We ran WC on hexagonal FMg2ScSe3 (space group P-6m2, no. 187) (ε_biax = -3% in the (0001) plane) and found that its calculated minimum direct band gap is 1.361 eV. When PbGeCSi (space group Pm) (+1% biaxial strain in the (001) plane) is calculated with DFT (PBEsol) (remark: doubtful), the electronic density of states near the Fermi level (within about 0.2 eV) is 0.217 states/eV per atom. When Ge2BiGaTe5 (space group P3m1) is calculated with r2SCAN+rVV10, the cell parameter a is 4.161 Å, the unit-cell parameter c is 17.45 Å and the density ρ is 6.740 g/cc. In the lab, O3SnSr (Pnma) shows a volume of 13.07 Å³/atom (diffraction). When cubic O3SnSr (space group Pm-3m, no. 221) is calculated with DFT (r2SCAN), the atomic volume is 13 Å3/atom. We ran DFT (PBE) on tetragonal O6SnSr2Ti (space group I4/m, no. 87) and found that its heat of formation is -2.6 eV/atom. When tetragonal Ba2FeNbO6 (space group P4/mmm, no. 123) is calculated with DFT (PBEsol), the electronic density of states near the Fermi level (within about 0.2 eV) is 0.258 states/eV per atom, the spin polarisation near the Fermi level is -44.23 % and the maximum local spin moment is 3.317 μB. We ran DFT (PBE) on a sheet of Ge4Te3S (+2.4% biaxial strain in its plane) and found that its calculated bandgap energy is 1.1 eV. In the lab, Sb (Pm-3m) shows a volume of 31.55 Å³/atom (diffraction). When Sb (space group Pm-3m) is calculated with DFT (PBEsol), the atomic volume is 29 Å3/atom. When CaF2-type NiSi2 (ε_biax = +3% in the (001) plane, all other strains zero) is calculated with DFT (PBE), the average nearest-neighbor distance is 2.404 Å, the shortest bond length from Si to its first coordination sphere is 2.404 Å and the maximum distance from Si to its first-shell neighbors is 2.404 Å. We ran HSE06@PBE on tetragonal CdNa2S4Sn (space group I-42m, no. 121) and found that its calculated minimum direct band gap is 3.119 eV. We ran DFT (PBE) on monoclinic BaHg2Se7Si2 (space group Pc, no. 7) and found that its hole conductivity effective mass (directional harmonic mean) is 0.767 mₑ. When B6P5N (space group Cm) is calculated with GFN1-xTB (tight binding), the conduction-band effective mass is 0.72 mₑ.